Computed values

1. δ′-niobium nitride [P6₃/mmc, #194], arsenic incorporated on the niobium sublattice, site fraction 1/24: r2SCAN meta-GGA density of states within about 0.4 eV of the Fermi level 0.200 states/eV per atom
2. PtSnTaS₆ [P1, #1]: rVV10 (remark: doubtful: it relaxed to a cell whose proportions differ from the given one's by over 8%) density of states within about 0.4 eV of the Fermi level 0.313 states/eV per atom
3. Hf2Fe12P7 [P-6], Zr substituting for Hf (18-fold site), 1 in 4: r2SCAN meta-GGA (remark: doubtful) density of states within about 0.4 eV of the Fermi level 0.540 states/eV per atom, spin polarisation near the Fermi level -28.33 %, net spin moment of the cell 0.168 μB, largest spin moment on one atom 2.055 μB
4. Ru₇B₃ [P6₃mc, #186]: GGA-PBEsol density of states within about 0.4 eV of the Fermi level 0.855 states/eV per atom
5. Y₅Ge₃ [P6₃/mcm, #193], cobalt incorporated on the germanium sublattice, with 8.33% cobalt: GGA-PBEsol density of states within about 0.4 eV of the Fermi level 0.717 states/eV per atom
6. Al₄Zr₈CN₃ [P3̄m1, #164]: SG4 density of states within about 0.4 eV of the Fermi level 0.380 states/eV per atom
7. In₅Ni₂Zr [C2/m, #12]: OFR2 density of states within about 0.4 eV of the Fermi level 0.377 states/eV per atom
8. Ga₃ZnAu₄Y₂ [P4̄m2, #115], neutral vacancy on the gallium sublattice (5-fold site), supercell of 30 atoms: BEEF-vdW density of states within about 0.4 eV of the Fermi level 0.521 states/eV per atom
9. titanium aluminum carbide 312 MAX phase, platinum incorporated on the aluminum sublattice, site fraction 1/8: r2SCAN meta-GGA density of states within about 0.4 eV of the Fermi level 0.351 states/eV per atom
10. Ti3Pd2Al2 [R-3m]: r2SCAN+D3(BJ)-ATM density of states within about 0.4 eV of the Fermi level 0.518 states/eV per atom, spin polarisation near the Fermi level 25.11 %, largest spin moment on one atom 1.293 μB
11. Fe₄TaSc [F4̄3m, #216]: HISS density of states within about 0.4 eV of the Fermi level 0.282 states/eV per atom, spin polarisation near the Fermi level 68.95 %, largest spin moment on one atom 3.008 μB; vs measured: Fe4TaSc (alloy, P63/mmc): ordered moment = 0.38 μB (for Fe, 1.5 K, neutron powder diffraction)
12. IrFeHf₂ [Fm3̄m, #225]: BEEF-vdW density of states within about 0.4 eV of the Fermi level 0.522 states/eV per atom, spin polarisation near the Fermi level 44.10 %, largest spin moment on one atom 1.361 μB
13. NiB4 [R-3m], N substituting for B (7-fold site), 1 in 52: HSE06 hybrid DFT density of states within about 0.4 eV of the Fermi level 0.101 states/eV per atom
14. Mo₅V₃ [P4/mmm, #123], tungsten incorporated on the vanadium sublattice (site 1 of 2), site fraction 1/12: r2SCAN meta-GGA density of states within about 0.4 eV of the Fermi level 0.562 states/eV per atom
15. Sc₆AsS₅ [C2/m, #12], titanium incorporated on the scandium sublattice (site 2 of 2), with 16.7% titanium: r2SCAN+D3(BJ) density of states within about 0.4 eV of the Fermi level 0.447 states/eV per atom
16. Cu₁₄Au₁₉Pt₂ [P1̄, #2], middle impurity pair: DFT-LDA density of states within about 0.4 eV of the Fermi level 0.295 states/eV per atom
17. alpha′-Ag3In [Pm-3m], Mn substituting for In, 1 in 8: PBEsol+SOC density of states within about 0.4 eV of the Fermi level 0.326 states/eV per atom, net spin moment of the cell 4.215 μB, largest spin moment on one atom 4.037 μB, largest orbital moment on one atom, in size 0.007 μB
18. Sn₆Ni₄Y [I4̄2m, #121]: HSE12s density of states within about 0.4 eV of the Fermi level 0.386 states/eV per atom
19. InMg₇ [P6̄m2, #187], tin incorporated on the magnesium sublattice (site 2 of 3), with 2.38% tin: mBEEF density of states within about 0.4 eV of the Fermi level 0.401 states/eV per atom
20. Pt₆Mg₂B [Fm3̄m, #225], neutral vacancy on the boron sublattice, supercell of 36 atoms: r2SCAN meta-GGA density of states within about 0.4 eV of the Fermi level 0.596 states/eV per atom
21. Pt₅V₄Nb [P4/mmm, #123], gold incorporated on the platinum sublattice (site 3 of 3), with 10% gold: r2SCAN+SOC density of states within about 0.4 eV of the Fermi level 0.774 states/eV per atom
22. La₄SbSeS₂ [Pmmm, #47]: vdW-DF2 density of states within about 0.4 eV of the Fermi level 0.619 states/eV per atom
23. MoPt2Si3 [Pmc21], V substituting for Mo, 1 in 4: r2SCAN meta-GGA density of states within about 0.4 eV of the Fermi level 0.194 states/eV per atom
24. TiBr₂I [Ama2, #40]: MS2 density of states within about 0.4 eV of the Fermi level 0.809 states/eV per atom, largest spin moment on one atom 0.167 μB